DFT results

According to r2SCAN, alpha-BaZrP₂O₈ has a theoretical band gap Eg of 4.97 eV. According to r2SCAN, orthorhombic TiCrSn₂O₈ [Immm] (remark: doubtful: the cell and its end members may not have kept one structure) has a ΔH_mix relative to CrSnO₄ (Cmmm) and TiSnO₄ (Cmmm) of 12.05 meV atom⁻¹. According to HSE06, CoSb2-type IrN₂ has a unit-cell parameter a of 4.801 Å, a unit cell dimension b of 4.872 Å, a unit-cell edge length c of 4.842 Å, a ρ of 13.58 g/cc, a mean nearest-neighbor separation of 1.619 Å and a cell angle beta (conventional cell) of 108.0 deg. At the PBEsol level, hexagonal ordered Hf₀.₅Ti₀.₅As₀.₅P₀.₅ [P6₃mc] shows a theoretical band gap Eg of 0.00 eV. According to TM, SrNi2Cd [R-3m] has a volume of 21.0 Å³ per atom. According to LDA, TiSi4C5 [Imm2] has an electron band mass of 0.40 m_e. At the PBEsol level, cubic BaF₂ (-1% isotropic strain within the (001) plane) shows a ρ of 5.107 g/cc, a mean nearest-neighbor separation of 2.646 Å, a minimum distance from F to its nearest neighbors of 2.646 Å, a distance from fluorine to the furthest atom in its first coordination sphere of 2.646 Å and a lattice strain perpendicular to the (001) planes of 0.954 %. Experiment gives unstrained BaF2 (fluorite, Fm-3m) a density of 4.89 g/cm³ (single crystal). At the r²SCAN+D3(BJ) level, rhombohedral SrZnO₂ [R3̄m] shows a theoretical band gap Eg of 2.84 eV. When SrZnO2 (Pnma) is measured, the band gap is 3.95 eV (nanostructure, optical absorption edge). At the HSE06 level, tetragonal V₅Cr [P4/mmm] (remark: without LO-TO splitting) shows a top zone-centre optical mode of 290 cm⁻¹. At the LDA level, rhombohedral ordered Sc₀.₅In₀.₅N [R3̄m] (at 8 GPa) shows a volume of 11.2 Å³ per atom. At the HSE06 level, Hg4OTe3 [P3m1] shows an electronic DOS in a window of about ±0.2 eV centered on the Fermi energy of 0.065 states/eV per atom. At the HSE06 level, AgGaSe2O8 [C2/m] (-1% biaxial strain in the (001) plane) shows a theoretical band gap Eg of 3.29 eV.